compound; space group; case; observed; theory; remark; result
Sr2MgAg3Al4; P-4m2; neutral native Ag interstitial (Ag_i), relative to the pure elements, supercell of 30 atoms; -; r2SCAN; doubtful: it includes the strain energy of another functional's geometry; defect formation energy 1.22 eV
La2NiPtO6; P2_1/c; -; -; r2SCAN; -; shortest interatomic contact 2.030 Å
DyIr2Si2; I4/mmm; -; -; r2SCAN; -; magnetic moment 0.95 Bohr magnetons per atom
PtAu3(110) slab; Pmmm; thickness t = 4.6 Å; -; TM; doubtful: it includes the strain energy of another functional's geometry; surface energy per unit area 1.47 J/m^2
VRu3(0001) slab; P6_3/mmc; thickness t = 8.4 Å; -; mBEEF; doubtful: it includes the strain energy of another functional's geometry; surface energy per unit area 2.21 J/m^2
TlAsTe2; R3m; neutral As antisite on the Te site (AsTe) (site 2 of 2), relative to the pure elements, supercell of 28 atoms; -; PBEsol; -; defect formation energy 0.66 eV
MoOI4; P1; -; -; r2SCAN+rVV10; -; volume per atom 30.6 A^3/atom
La2LuScO6; P3m1; -; -; SevenNet-l3i5+D3(BJ) (machine-learned potential); doubtful: the cell is unstable against strain in DFT; "C11 181.6 GPa; C12 153.1 GPa; C13 80.25 GPa; C33 140.5 GPa; C44 57.21 GPa"
MnPt6Zn5; Cmmm; -; -; PBEsol; not the ground state; "electronic density of states near the Fermi level (within about 0.4 eV) 0.274 states/eV per atom; spin polarization near the Fermi level 2.35 %; modulus of rigidity (Hill average) 76.11 GPa; aggregate Young's modulus Y (VRH) 202.9 GPa; maximum atom-resolved spin moment 3.741 Bohr magnetons; ν (Hill average) 0.333"
MnGa2; P4/mmm; Mo at the Mn position (MoMn), x_Mo = 8.33%; -; r2SCAN; -; "electronic density of states near the Fermi level (within about 0.4 eV) 0.413 states/eV per atom; spin polarization near the Fermi level -12.35 %; total spin moment ms of the cell 23.61 Bohr magnetons; maximum atom-resolved spin moment 2.913 Bohr magnetons"
ordered Sr0.5Ca0.5Ag(110) slab; P4/mmm; thickness t = 5.3 Å; -; LDA; -; work function φ 1.76 eV
α-V2O5; Pmmn; -; volume 12.80 Å³/atom (292 K, diffraction); PBEsol; -; volume per atom 12.7 A^3/atom